compound, space group, case, observed, functional, remark, mean atomic volume [Å³/atom]
SbSBr, C2/m, at 8 GPa, SbSBr (Pnma) at ambient pressure: volume 26.18 Å³/atom (diffraction), r2SCAN+rVV10, -, 23
ordered HfI0.5Cl0.5Br2, "Pm, no. 6", -, -, HSE06+D3(BJ), -, 30
AuCNS, "R3m, no. 160", -, -, PET-OMAD-S (machine-learned potential), -, 21
Ir2PdIn3 intermetallic, "P4/mmm, no. 123", -, -, PET-OMAD-S (machine-learned potential), -, 17
LiIrS2, P-3m1, -, -, PET-MAD-S 1.6 (machine-learned potential), -, 16
Br2Cl2Cs2Pt, "Pmm2, no. 25", -, -, r²SCAN, -, 40
ZnSnF6, R-3, -, volume 13.55 Å³/atom (diffraction), PBEsol, -, 14
Mo2IrAl9 intermetallic, "P312, no. 149", -, -, r²SCAN, -, 15
BeZn5SSe5, Pm, at 1.5 GPa, -, PBEsol, -, 20
Lu2PbI2, R-3m, -, -, r2SCAN+rVV10, -, 34
Mg2TeS, Cm, -, -, HSE06, -, 28
Ga2O3, Pbcn, -1% biaxial strain in the (100) plane, "unstrained Ga2O3 (C2/m): volume 10.44 Å³/atom (273 K, diffraction)", PBEsol, -, 9
BiRbSTe, "R3m, no. 160", -, -, HSE06, -, 34
NiZnAs, P4/nmm, -, -, HSE06, -, 14
Rh2CdAu3Zn6 intermetallic, "I4mm, no. 107", -, -, r²SCAN, -, 15
hcp V, P63/mmc, -, V (Im-3m): volume 13.86 Å³/atom (diffraction), r²SCAN, -, 14
ordered W0.5Mo0.5Se2, "Cm, no. 8", 6 GPa, -, HSE06+D3, -, 18
ZrNi5As (zirconium nickel arsenide), "P4/mmm, no. 123", -, -, OFR2, -, 13
AgBHg2S4, "I-4, no. 82", -, -, PBEsol, -, 20
D019 Ir3Mo, -, +0.75% biaxial strain parallel to (0001), unstrained Ir3Mo (P63/mmc): volume 14.29 Å³/atom (diffraction), r2SCAN-L, -, 15
Cd4ZnHgSe6, Cm, -, -, HSE06, -, 28
B2NP, "P-4m2, no. 115", -, -, r2SCAN+D4, -, 9
ZnIr2Ga intermetallic, "Fm-3m, no. 225", -, -, rev-vdW-DF2, -, 14
LaCuIn intermetallic, "P6_3/mmc, no. 194", -, -, AM05, -, 23
Cd2MnS3 (cadmium manganese sulfide), "P6_3mc, no. 186", +3% biaxial strain parallel to (11-20), -, PET-OMat-S (machine-learned potential), not the ground state, 26
BaHfV2O8 (barium hafnium vanadium oxide), "P-3m1, no. 164", -, -, LDA, -, 16
C2InSc4Si, "P-6m2, no. 187", -, -, PBEsol, -, 17
Mg2ZnO3, I4/mmm, -1.6% uniaxial strain along [001], -, AM05, -, 10
AsNiTe, "Pmn2_1, no. 31", -, -, TM, -, 19
Li2Nb2Se3S, P3m1, +3% uniaxial strain along [11-20], -, HSE06, -, 18
Ca2SnP2 (calcium tin phosphide), "Cmc2_1, no. 36", -, -, mBEEF, -, 25
BaCaBeN2, Cmcm, -, -, PET-OMAD-S (machine-learned potential), -, 17